Computed values

Crystal; Space group; Method; Remark; net spin moment [μ_B/atom]; experimental value
Al₂AuGd; Cmcm; r²SCAN; -; 0.00; -
CaMg40Zn7N32; Imm2; r2SCANh; -; 0.00; -
AsNi₅Te₂; I4/mmm; r2SCAN+rVV10; -; 0.00; -
SrTe₄Y₂; P2/m; r2SCAN+rVV10; -; 0.00; -
Br₃FU; C2/m; r2SCAN+rVV10; the magnetic order is undecided; 0.40; -
HfMoZn₄; F4̄3m; r²SCAN; -; 0.00; -
BaCa₂O₇Ti₂; I4/mmm; r²SCAN; -; 0.00; -
Ca2ScO3; Immm; r²SCAN; -; 0.00; -
Gd₇Ni₈O₁₆Ti; P1̄; HSE06; the magnetic order is undecided; 1.31; -
IrLuSi; Pnma; r²SCAN; -; 0.00; -
AlCePd₂; Pnma; r²SCAN; -; 0.00; -
AuRb₃Si₄; Pmmn; r²SCAN; -; 0.00; -
Bi₄GeTe₇; P3̄m1; optB86b-vdW; -; 0.00; -
Zn16Si16Sb31As; C2; HSEsol; -; 0.00; -
MgNi2Bi4; Cmcm; r2SCAN+rVV10; -; 0.00; -
Sc4TiN5; C2/m; r²SCAN; -; 0.00; -
Co₂InTi; Fm3̄m; r²SCAN; -; 0.00; -
NPbZr₂; P6₃/mmc; r2SCAN+rVV10; -; 0.00; -
Ag₈Hf₄NbO₃₂P₇; P1; r2SCANh; -; 0.00; -
wurtz-stannite Ag₂CdS₄Si; -; r²SCAN; -; 0.00; -
CoS₈Ti₄; C2/m; r²SCAN; the magnetic order is undecided; 0.11; -
BiSbSi2Te6; R3; r2SCAN+rVV10; -; 0.00; -
CuPtRbSe₅; P2₁/m; r2SCAN+rVV10; -; 0.00; -
Ag2CdSiTe3Se; Cm; r²SCAN; -; 0.00; -
Cu₂GdLiSb₂; P3̄m1; r²SCAN; the magnetic order is undecided; 1.17; -
La2Co; C2/m; r²SCAN; -; 0.00; -
FeCo5; P-62m; r²SCAN; -; 1.92; -
Ba3OTe2; Pnma; r2SCAN+rVV10; -; 0.00; -
BiLuO₃; R3c; HSE06; -; 0.00; -
Al₂CaS₂Se₂; Fddd; HSE06; -; 0.00; -
Co₂Ge₂Th; I4/mmm; r²SCAN; -; 0.36; -
Co₃Y; Cmcm; r²SCAN; -; 1.05; Co3Y (R-3m): net moment = 0.45 μB/atom (by vibrating-sample magnetometry, on a powder)